Simulation summary

compound & symmetry & system & functional & remark & result & observed \\
\hline
rock-salt scandium(III) nitride & Fm-3m & substitutional rhenium on the scandium site (Re_Sc), 1 in 16 & vdW-DF & - & calculated energy gap between occupied and unoccupied states 0.000 eV & - \\
copper aluminum silicide (Cu5Al2Si) & I4/mmm & (1 0 0) surface plane, 3.8 Å film & DFT-PBEsol & - & WF 4.54 eV & - \\
Sr4CaZn intermetallic & P4/mmm & (1 1 0) surface plane, 11.1 Å film & hybrid DFT (HSE06) & doubtful & density of electronic states g(E) within roughly 0.2 eV on either side of the Fermi level 0.925 states/eV per atom & - \\
K2PtCl6-type potassium hexachlorotitanate(IV) & - & (1 1 1) surface plane, 16.9 Å film & hybrid DFT (HSE06) & - & calculated direct band gap 3.602 eV & - \\
CaNiGa2 intermetallic & Cmcm & (0 0 1) surface plane, 17.2 Å film & MACE-MPA-0 (machine-learned potential) & - & surface energy σ 1.10 J/m² & - \\
cobalt palladium silicide (CoPdSi) & P4/nmm & - & r2SCAN+rVV10 & - & density of electronic states g(E) within roughly 0.4 eV on either side of the Fermi level 0.786 states/eV per atom & - \\
SnS & P4/nmm & (001) surface, 17.2 Å film & HISS+SOC & - & electron affinity (EA) 3.35 eV & SnS (Pnma): electron affinity = 3.65 eV (single crystal, 300 K, XPS and IPES) \\
Zn2Pt19Ag15 & Cm & far pair & hybrid DFT (HSE06) & doubtful: it includes the strain energy of another functional's geometry & pair interaction energy (negative = attractive) -0.196 eV & - \\
MnAl2 intermetallic & Cmcm & substitutional lead on the aluminum site (Pb_Al) (next to 6 Al and 6 Mn), 1 in 24 & DFT (LDA) & not the ground state & density of electronic states g(E) within roughly 0.4 eV on either side of the Fermi level 0.531 states/eV per atom; spin polarization ratio near the Fermi energy -32.18 %; net magnetic moment of the simulation cell (spin only) 24.9 Bohr magnetons; largest local magnetic moment (spin contribution) 2.491 Bohr magnetons & - \\
Ba8La & I4/mmm & (100) surface, 6.3 Å film & DFT (r2SCAN) & - & density of electronic states g(E) within roughly 0.2 eV on either side of the Fermi level 2.101 states/eV per atom & - \\
Ta2Ir2Au intermetallic & P4/mbm & neutral iridium on the tantalum site (Ir_Ta), 30-atom cell & hybrid DFT (HSE06) & - & density of electronic states g(E) within roughly 0.4 eV on either side of the Fermi level 0.421 states/eV per atom & - \\
BaMg2PtAu & I4mm & - & DFT (r2SCAN) & - & density of electronic states g(E) within roughly 0.4 eV on either side of the Fermi level 0.395 states/eV per atom & - \\
PdAu4Ag3 intermetallic & I4/mmm & (1 0 0) surface plane, 6.1 Å film & vdW-DF-cx & - & WF 4.82 eV & - \\
BiFeO3 & R-3c & - & MS-PBEl & - & volume 12.3 Å³ per atom & BiFeO3 (R3c): volume = 12.47 Å³/atom (295 K, diffraction) \\
Ti3Ni intermetallic & Cmcm & (0 0 1) surface plane, 6.1 Å film & vdW-DF2 & doubtful: it includes the strain energy of another functional's geometry & surface energy σ 1.63 J/m² & - \\
RuRhZnSn intermetallic & F-43m & - & DFT (r2SCAN) & - & volume 14.9 Å³ per atom & - \\